First-principles data

As [Cmce], sheet, 1 layer
functional: PBEsol+D3(BJ)
valence band maximum below the vacuum level: 4.14 eV

Y2ScGaN4 [R3m, rhombohedral], (11-20) surface, 8.2 Å thick layer
functional: HSE
valence band maximum below the vacuum level: 3.54 eV

Hg4CdSeTe4 [R3m, rhombohedral], (11-20) surface, 9.1 Å thick layer
functional: GGA-PBEsol
valence band maximum below the vacuum level: 5.03 eV

BaMoS4 [I4_1/a, tetragonal], (001) surface, 12.2 Å thick layer
functional: r²SCAN
valence band maximum below the vacuum level: 6.05 eV

BeSnP2, (110) film, about 10 Å thick (on the ordered crystal's own axes), with As for the outermost P
functional: r²SCAN
valence band maximum below the vacuum level: 5.12 eV

HfZrS4 [P2_1/m, monoclinic], freestanding sheet, 1 monolayer
functional: PBE+D3(BJ)
valence band maximum below the vacuum level: 6.36 eV

wurtzite cadmium(II) telluride [P6_3mc, hexagonal], (11-20) surface, 6.9 Å thick layer
functional: revPBE+D3(BJ)
valence band maximum below the vacuum level: 5.36 eV
measured: CdTe (F-43m): ionisation energy 5.8 eV

AlIn5Te3Se3, sheet
functional: HSE
remark: doubtful
valence band maximum below the vacuum level: 5.98 eV

Pb4SnS5 [I4/mmm], (100) surface, 8.5 Å film
functional: DFT-LDA
valence band maximum below the vacuum level: 4.77 eV

SnSiO4 [P2_1, monoclinic], (100) surface, 4.6 Å thick layer
functional: GGA-PBE
valence band maximum below the vacuum level: 8.02 eV

orthorhombic ZnSiN2 [Pna21], (100) surface, 5.3 Å film
functional: PBE+D3(BJ)
valence band maximum below the vacuum level: 5.34 eV

Cu2InAlO4 [C2/m, monoclinic], (010) surface, 4.6 Å thick layer
functional: GGA-PBE
valence band maximum below the vacuum level: 4.76 eV

AlGaN2 [P3m1], (11-20) surface, 6.3 Å film
functional: GGA-PBEsol
valence band maximum below the vacuum level: 5.91 eV

Ge2BiSb3Te8 [Pm, monoclinic], freestanding sheet, 1 monolayer
functional: r²SCAN
remark: doubtful
valence band maximum below the vacuum level: 4.64 eV

W2S3Se [Pm, monoclinic], freestanding sheet, 2 ML
functional: vdW-DF
remark: doubtful
valence band maximum below the vacuum level: 5.85 eV

AlInN2 [P4/mmm], (110) surface, 4.4 Å film
functional: revTPSS
valence band maximum below the vacuum level: 3.73 eV

SnGeSb2Te5 [Cm, monoclinic], (010) surface, 12.4 Å thick layer
functional: r²SCAN
valence band maximum below the vacuum level: 4.63 eV

rock salt lead(II) telluride [Fm-3m, cubic], (001) surface, 6.4 Å thick layer
functional: PW91
valence band maximum below the vacuum level: 4.38 eV
measured: PbTe (Fm-3m): ionisation energy 5 eV (sum of gap and electron affinity)

θ-Al2O3 [C2/m], (100) surface, 17.4 Å film
functional: HSE06@PBE
valence band maximum below the vacuum level: 8.22 eV

4H-Ge [P63/mmc], (10-10) surface, 13.9 Å film, hydrogen-capped
functional: GGA-PBEsol
valence band maximum below the vacuum level: 4.25 eV

MgCdCl4 [C2/m, monoclinic], freestanding sheet, 3 ML
functional: PBEsol+D3(BJ)
valence band maximum below the vacuum level: 7.86 eV

rock salt magnesium sulphide [Fm-3m, cubic], (110) surface, 3.7 Å thick layer
functional: PBEsol+D3(BJ)
valence band maximum below the vacuum level: 5.29 eV

In2AlP2Sb [Imm2, orthorhombic], (100) surface, 10.5 Å thick layer
functional: HSE06@PBE
valence band maximum below the vacuum level: 5.25 eV

Li3Al2GaO6 [C2/m], (010) surface, 4.3 Å film
functional: vdW-DF-C09
valence band maximum below the vacuum level: 5.50 eV

orthorhombic magnesium silicon nitride [Pna2_1, orthorhombic], (100) surface, 13.2 Å thick layer
functional: PBE0@PBE
valence band maximum below the vacuum level: 6.13 eV

magnesia (MgO) [F-43m, cubic], (110) surface, 8.2 Å thick layer
functional: GGA-PBE
valence band maximum below the vacuum level: 5.43 eV
measured: MgO (Fm-3m): ionisation energy 9.1 eV (UPS)

rhombohedral GeSe [R3m], sheet, 1 layer
functional: rSCAN
remark: doubtful
valence band maximum below the vacuum level: 5.95 eV
measured: GeSe (orthorhombic (GeS-type, Pnma)): ionisation energy 5.47 eV (photoemission)

Ba2AgSb [Fm-3m, cubic], (110) surface, 14.8 Å thick layer
functional: PBE+D3(BJ)
valence band maximum below the vacuum level: 2.36 eV

GaAlAs2 [Pmn2_1, orthorhombic], (100) surface, 10.1 Å thick layer
functional: GGA-PBE
valence band maximum below the vacuum level: 5.13 eV

lanthanum lutetium oxide (LaLuO3) [P2_1/m, monoclinic], (001) surface, 13.3 Å thick layer
functional: GGA-PBE
valence band maximum below the vacuum level: 4.05 eV

hafnium titanate (HfTiO4) [Pmma, orthorhombic], (100) surface, 7.8 Å thick layer
functional: r²SCAN
valence band maximum below the vacuum level: 7.07 eV

yttrium monoaluminate (YAlO3) [R-3c, rhombohedral], (11-20) surface, 10.6 Å thick layer
functional: HSEsol
valence band maximum below the vacuum level: 7.65 eV